Simulation summary

Task: estimate the rVV10 result for a sheet of SnCuO2 (P4mm) (1 layer).
Answer: avg. NN distance r_NN 2.037 Å, height difference Δz between the highest and lowest atoms 1.579 Å and lattice parameter a 3.847 Å

Q: What does DFT-PBE give for the (110) facet of manganese iron boride MnFeB8 (P2/m) (film 5.0 angstroms in thickness)?
A: The work function φ is 5.1 eV.

Q: What does PET-OMat-S (machine-learned potential) give for a Sb dopant on a Si site (SbSi) in 3C-carborundum (F-43m) (site fraction 1/16)?
A: The substitution energy E_sub is 3.4 eV.

Task: estimate the PBE+D3(BJ) result for a sheet of NbSSe (R3m) (4 layers) (remark: doubtful).
Answer: work function φ 5.6 eV

Q: What does SevenNet-l3i5 (machine-learned potential) give for Ga4AlAs2P2Sb (Cm)?
A: The bulk elastic modulus is 64 GPa.

Q: What does PET-OMAD-S (machine-learned potential) give for the (111) Rb2SbCl6 surface (Fm-3m) (film 17.5 angstroms in thickness)?
A: The specific surface energy is 0.0 J m⁻².

Q: What does DFT-PBEsol give for a neutral missing As atom (VAs) (next to 2 Ga and 2 In) in indium gallium aluminum arsenide In2Ga3Al2As7 (P1) (28 atoms per supercell)?
A: The mean outward NN displacement Δr around the defect is -0.265 Å and the max. displacement of host atoms is 0.913 Å.

Q: What does DFT (LDA) give for the (11-20) wurtzite Si0.5Ge0.5 surface (P63mc) (H-passivated thin film, t = 3.9 Å)?
A: The theoretical smallest valence-to-conduction band gap at the same k-point is 3.346 eV.

Task: estimate the PET-OMat-S (machine-learned potential) result for a sheet of Hf3Se2S3Te (remark: doubtful: the cell and its end members may not have kept one structure).
Answer: mixing enthalpy ΔH_mix with respect to Hf3Se5Te and Hf3S5Te in the same 2D structure -0.614 meV atom⁻¹

Task: estimate the rev-vdW-DF2 result for Sb2Se3 (Pnma).
Answer: atomic volume 29 A^3/atom
In experiments on it, the volume is 26.92 Å³/atom (diffraction).

Q: What does MACE-MPA-0+D3(BJ) (machine-learned potential) give for a 2D sheet of silver(I) iodide-IV (1 ML)?
A: The cleavage energy is 0.3 J m⁻².

Task: estimate the DFT-PBEsol result for a 2D sheet of indium(II) telluride.
Answer: CBM depth below vacuum 3.8 eV